DFT results

At the GGA-PBEsol level, Sc3In2GaN6 (P3m1) (+1.12% shear strain between [1-100] and [0001]) (remark: doubtful) shows a static ε<sub>r</sub> of 13.3.

At the DFT-LDA level, Nb<sub>5</sub>As<sub>2</sub>P<sub>3</sub> (P-6m2, no. 187) shows a formation energy per atom of -0.95 eV atom⁻¹.

According to GGA-PBEsol, Ti<sub>3</sub>MoCuNi (I4/mmm, no. 139) (biaxial ε<sub>∥</sub> = +1%, (110) plane) has a mean density of states in a window of roughly ±0.4 eV centred on E<sub>F</sub> of 1.101 states/eV per atom, an elastic strain energy of 1.589 meV atom⁻¹ and an average in-plane normal stress (+ tensile, − compressive) of 1.781 GPa.

According to GGA-PBEsol, V4SnB2Se (P-6m2) has a lowest optical-branch frequency at the BZ center (negative for an imaginary mode) of 92.82 1/cm, a phonon resistivity ρ<sub>ph</sub> perpendicular to c at room temperature of 23.57 μΩ-cm, a ρ<sub>ph</sub>(300 K) along c of 49.55 μΩ-cm, an electron-phonon coupling parameter of 0.282 and an electronic mean free path ℓ at room temperature of 5.744 nm.

According to DFT-LDA, Zr<sub>4</sub>Sc<sub>2</sub>C<sub>3</sub> (C2/m, no. 12) has a formation energy per atom of -0.63 eV atom⁻¹.

According to r²SCAN, Hf2Ir (I4/mmm) has a formation energy per atom of -0.71 eV atom⁻¹.

According to SevenNet-0 (machine-learned potential), MgLaAgSiGe (C2221) has a B<sub>0</sub> of 73 GPa.

At the GGA-PBEsol level, MgZnO<sub>2</sub> (P4/mmm, no. 123) (-1.5% uniaxial deformation along [110]) shows an elastic strain energy of 1.498 meV atom⁻¹ and an axial stress under uniaxial loading (tensile positive) of -3.243 GPa.

According to SG4, CsHTe (P2<sub>1</sub>/m, no. 11) has a volume per atom of 38.6 A^3/atom.

At the GGA-PBEsol level, barium triselenide (BaSe<sub>3</sub>) (P-42<sub>1</sub>m, no. 113) (cell parameters taken from BaTe<sub>3</sub>) shows a ⟨d<sub>NN</sub>⟩ of 2.691 Å and a mean first-shell distance ⟨R⟩ for the Se site of 2.985 Å.

According to HSE, CsRbAu<sub>2</sub>Br<sub>2</sub>F<sub>4</sub> (Cm, no. 8) (remark: doubtful: it includes the strain energy of another functional's geometry) has a formation energy per atom of -1.54 eV atom⁻¹.

At the r²SCAN level, InPO4 (Cmmm) shows a volume per atom of 10.0 A^3/atom. In experiments on InPO4 (Cmcm), the volume is 11.75 Å³/atom (diffraction).

According to HSE, Y<sub>3</sub>LiAl<sub>2</sub> (P4/mmm, no. 123) has a formation energy per atom of -0.34 eV atom⁻¹.

According to optPBE-vdW, Ca<sub>2</sub>ScBiO<sub>6</sub> (R-3, no. 148) has a volume per atom of 13.7 A^3/atom.

According to HSE, CuZn2GaTe4 (I-42m) (-0.8% biaxial strain in the (100) plane) has a volume per atom of 28.1 A^3/atom.

According to r²SCAN, CdY<sub>2</sub>ScC (P4/mmm, no. 123) has a formation energy per atom of -0.53 eV atom⁻¹.

At the GGA-PBEsol level, monoclinic MgSrAsO4F (C2/c, #15) shows a lowest optical-branch frequency at the BZ center (negative for an imaginary mode) of 49.38 1/cm, a one-third of the trace of the high-frequency dielectric tensor of 2.984 and a n<sub>avg</sub> (long-wavelength limit, mean over directions) of 1.728.

According to MS-PBEl, La<sub>2</sub>YCuO<sub>6</sub> (P2/m, no. 10) has a formation energy per atom of -2.72 eV atom⁻¹.

At the MACE-MPA-0 (machine-learned potential) level, orthorhombic cadmium stannate (remark: without LO-TO splitting) shows a maximum zone-center phonon frequency (no LO-TO splitting) of 573 1/cm.

According to PBEsol+D3(BJ), HgGa<sub>4</sub>Bi<sub>4</sub>Se (R3m, no. 160) has a calculated band gap of 0.00 eV.

According to GGA-PBEsol, In<sub>2</sub>AlN<sub>3</sub> (P3m1, no. 156) (biaxial ε<sub>∥</sub> = -1%, (0001) plane) has an elastic strain energy of 2.779 meV atom⁻¹ and an average in-plane normal stress (+ tensile, − compressive) of -3.105 GPa.

At the DFT-LDA level, ZrAs<sub>2</sub>O<sub>6</sub>F<sub>2</sub> (P-3m1, no. 164) (pressurized to 2 GPa) (remark: doubtful: it relaxed to a cell whose proportions differ from the given one's by over 8%) shows a volume per atom of 12.4 A^3/atom.

At the HSE level, YSc2InN (P4/mmm) (+1.5% uniaxial strain along [110]) shows a lowest optical-branch frequency at the BZ center (negative for an imaginary mode) of 113.3 1/cm.

At the HSE03+SOC level, AgCuZnSiTe<sub>4</sub> (I-4, no. 82) shows a B<sub>0</sub> of 48 GPa.